Simulation summary

When KIn₂Ga in F4̄3m is calculated with WC, the lowest q = 0 optical phonon frequency ν_opt (minus sign if imaginary) is 72.05 cm-1.

When Cu₂ScGaO₄ in P3̄m1 is calculated with DFT (PBE), the volume per atom is 12.2 Å3/atom.

We ran DFT (PBE) on MnFe₂ in Fmmm (biaxially strained by +1.6% in the (010) plane, cell otherwise fixed) and found that its net spin moment is 1.73 μB/atom.

We ran DFT (PBE) on Zr2Mn3Fe9As7 in P-6 and found that its net spin moment is 0.82 μB/atom.

We ran PET-OMat-S (machine-learned potential) on Ruddlesden–Popper bilayer strontium ruthenate in I4/mmm and found that its volume per atom is 13.4 Å3/atom. When it is measured, the volume is 12.96 Å³/atom (diffraction).

When MoTiS₄ in Cmmm is calculated with PET-OMAD-S (machine-learned potential), the isotropic shear modulus μ (Hill approximation) is 38.47 GPa, the Young's modulus (Voigt–Reuss–Hill average) is 102.6 GPa, the polycrystalline Poisson's ratio ν (Hill average) is 0.333, the isotropic aggregate VP is 6.120 km/s, the vt (polycrystal) is 3.060 km/s and the θD from the mean sound velocity is 387.6 K.

When WSiC₂ in P4̄m2 is calculated with SevenNet-0 (machine-learned potential), the elastic stiffness coefficient c44 is 36.30 GPa.

When ordered CuIn₀.₅Al₀.₅Se₂ in P3̄m1 is calculated with DFT (PBEsol), the volume per atom is 23.8 Å3/atom.

We ran PET-OMat-S (machine-learned potential) on CrMoC₂ in P4/mmm and found that its incompressibility is 247 GPa.

We ran DFT (PBE) on rutile stannic oxide (at 6 gigapascals) and found that its volume per atom is 12.2 Å3/atom. Measurements on SnO2 (P42/mnm) at ambient pressure find a volume of 11.91 Å³/atom (diffraction).

When Pb₃CdS₄ in R3̄m is calculated with DFT (PBE), the hole eff. mass (directional harmonic avg.) is 0.327 mₑ.

We ran PET-OMat-S (machine-learned potential) on TlGa₂P₃ in I4̄m2 (lattice parameters set to TlIn₂P₃ values) and found that its incompressibility is 27 GPa.

When titania in P2₁/c (lattice parameters set to ZrO₂ values) is calculated with DFT (PBE), the electron effective mass m* is 1.43 mₑ. In the lab, unstrained TiO2 (anatase, I41/amd) shows an electron mass of 1 m_e (approximate).

We ran r2SCAN meta-GGA on BaSnF4 in P4/nmm and found that its theoretical electronic band gap is 3.88 eV.

When ZrSi2N4 in I-42d (on the lattice of GeSi2N4) is calculated with DFT (PBE), the average nearest-neighbor distance ⟨dNN⟩ is 1.764 Å and the ⟨d⟩ from the Zr site to its 4 NNs is 2.023 Å.

We ran DFT (PBEsol) on K2TaNbO6 in Amm2 (remark: without LO-TO splitting) and found that its top zone-centre optical mode is 870 cm-1.

When Mn2ReCSn in P4/mmm (-0.5% biaxial strain in the (001) plane) is calculated with DFT (PBEsol), the volume per atom is 12.3 Å3/atom.

We ran DFT (PBE) on In₂Al₂PBi₃ in Pmm2 and found that its volume per atom is 33.1 Å3/atom.

When smithsonite (ZnCO3) in R-3c (+1.5% biaxial strain in the (0001) plane) is calculated with HSE06@PBE, the theoretical electronic band gap is 5.83 eV.

We ran PET-OMAD-S (machine-learned potential) on Cu3Au-type TaIr₃ and found that its isotropic shear modulus μ (Hill approximation) is 205.4 GPa, its Young's modulus (Voigt–Reuss–Hill average) is 508.5 GPa, its elastic stiffness coefficient c11 is 528.2 GPa, its elastic stiffness coefficient c12 is 220.5 GPa, its elastic stiffness coefficient c44 is 249.3 GPa and its polycrystalline Poisson's ratio ν (Hill average) is 0.238.

When ordered Ca₀.₅Sr₀.₅ZrO₃ in Amm2 is calculated with rigid-ion Morse (force field) (remark: without LO-TO splitting), the top zone-centre optical mode is 909 cm-1.

We ran optB88-vdW on CaMg5SnGeO2 in Amm2 and found that its volume per atom is 17.1 Å3/atom.

We ran DFT (PBE) on CuPt-ordered AlGaAs2 in R3m (remark: doubtful: it includes the strain energy of another functional's geometry) and found that its energy relative to the Pmn21 phase is -9.69 meV atom⁻¹.

When ordered GaP₀.₈As₀.₂ in I4̄ is calculated with r2SCAN meta-GGA, the lowest q = 0 optical phonon frequency ν_opt (minus sign if imaginary) is 110.6 cm-1.